First-principles data

AM05 predicts that Ta3VMn4Co8 in Pm-3m has a total magnetic moment per atom of 1.43 μ_B/atom.
DFT-LDA gives LaMnPtGe2 in I-4m2 (-3% biaxial strain in the (001) plane) an atomic volume of 17.4 Å^3/atom.
r2SCAN meta-GGA predicts that AuGeSb in F-43m has a mean density of states in a window of roughly ±0.2 eV centred on EF of 0.251 states/eV per atom and a Fermi velocity averaged over the Fermi surface of 7.705 10⁵ m/s.
vdW-DF-C09 gives Fe5Co2Ni5 in C2/m, no. 12 a total magnetic moment per atom of 1.60 μ_B/atom.
r2SCAN meta-GGA gives IrSn8 in P-62m, no. 189 an atomic volume of 25.8 Å^3/atom.
PET-OMat-S (machine-learned potential) gives CrC in Cmcm, no. 63 an atomic volume of 8.1 Å^3/atom.
SevenNet-l3i5 (machine-learned potential) predicts that Ag2Cu7 in P-31m, no. 162 (at the lattice parameters of Ni2Cu7) has a VRH shear modulus G of 56.76 GPa, a VRH-averaged elastic modulus E of 160.7 GPa, an elastic stiffness c11 of 474.5 GPa, an elastic stiffness c12 of 313.9 GPa, an elastic stiffness c13 of 224.1 GPa and an elastic stiffness c33 of 412.8 GPa.
HSE06 hybrid DFT gives Co4ZnGa3 in P4/mmm a mean density of states in a window of roughly ±0.2 eV centred on EF of 0.191 states/eV per atom, a VRH shear modulus G of 109.3 GPa, a VRH-averaged elastic modulus E of 276.1 GPa, an elastic stiffness c11 of 312.5 GPa, an elastic stiffness c12 of 137.9 GPa and an elastic stiffness c13 of 134.0 GPa.
HSE06+D3(BJ) predicts that C2H2N6O4 in P21/c, no. 14 (pressure: 6 GPa) has an electron effective mass m* of 4.20 m₀.
vdW-DF-cx gives Y2O2Te in I4/mmm (+2% biaxial strain in the (110) plane, other dimensions held) (remark: doubtful) an electron effective mass m* of 1.80 m₀.
HSE06 hybrid DFT predicts that SrAg2SiS3Se in P1, no. 1 has an enthalpy of formation of -0.95 eV/atom.
rev-vdW-DF2 gives stibnite Sb2S3 in Pnma (-0.75% biaxial strain in the (100) plane) an atomic volume of 24.0 Å^3/atom. When unstrained Sb2S3 (Pnma) is measured, the volume is 24.33 Å³/atom (225 K, diffraction).